Computed values

Task: estimate the PBE result for bcc Na.
Answer: volume per atom 37.0 Å³/atom
In experiments on Na (Im-3m), the volume is 37.98 Å³/atom (78 K, diffraction).

Q: What does PBE give for Co$_3$Ru$_4$ (R3) (P = 10 GPa)?
A: The volume per atom is 12.0 Å³/atom.